1. CuAgAs₂S₂ [No. 31], biaxially strained by -3% in the (010) plane: DFT (PBE) lattice parameter a 3.776 Å, lattice parameter b 12.19 Å, cell length c 5.534 Å, density 5.023 g/cm3, average distance from each atom to its closest neighbor 2.319 Å, minimum first-shell coordination distance d_min of Cu 2.296 Å
2. InAl2P3 [Cmc21]: PET-OMat-S (machine-learned potential) average volume per atom 22.5 Å³/atom
3. Sn₂CGe [No. 160], biaxially strained by -1.5% in the (101̄0) plane: DFT (PBE) cell length c 19.83 Å, density 5.941 g/cm3, average distance from each atom to its closest neighbor 2.335 Å, minimum first-shell coordination distance d_min of Ge 2.562 Å, maximum first-shell bond length around germanium 2.651 Å, (101̄0) out-of-plane strain 1.224 %
4. rhombohedral RbGeI3 [R3m], +3% biaxial strain in the (10-10) plane, other dimensions held: DFT (PBEsol) mean in-plane stress σ_∥ (positive = tensile) 0.765 GPa
5. dicalcium nitride hydride (Ca₂NH) [No. 164]: DFT (PBEsol) formation enthalpy -0.82 eV per atom
6. Hf4S7Se [R3m]: DFT (PBE) (remark: doubtful) ε(0) 48.0
7. AlYO3 [P3m1]: DFT (LDA) average electron effective mass 0.39 m₀
8. L12 trinickel silicide: DFT (r2SCAN) average volume per atom 10.4 Å³/atom
9. TiSTe, sheet: DFT (PBE) (remark: doubtful) workfunction 5.06 eV
10. strontium digallide (SrGa₂) [No. 191], -3% strain applied along the [11̄00] axis: optB88-vdW (remark: doubtful) strain energy per atom 8.196 meV/atom
11. GeSi₅ [No. 156]: DFT (LDA) calculated direct gap E_g,dir 1.513 eV
12. NbBiPb₂O₆ [No. 123]: DFT (PBEsol) average volume per atom 15.0 Å³/atom
13. CdPbTe₂ [No. 156]: WC average electron effective mass 0.30 m₀
14. Nb₂Zr₂HfN₅ [No. 160], under 16 GPa: DFT (PBE) average DOS within approximately ±0.2 eV of the Fermi level 0.340 states/eV per atom
15. InScO₃ [No. 155], biaxially strained by +1% in the (0001) plane: optB86b-vdW calculated energy gap 2.84 eV
16. boron monophosphide (BP) [No. 216], cell parameters taken from BAs: GW (G0W0 from PBE) calculated direct gap E_g,dir 4.101 eV [observed: BP (F-43m): smallest direct gap 4.25 eV (film, photo- and electroreflectance)]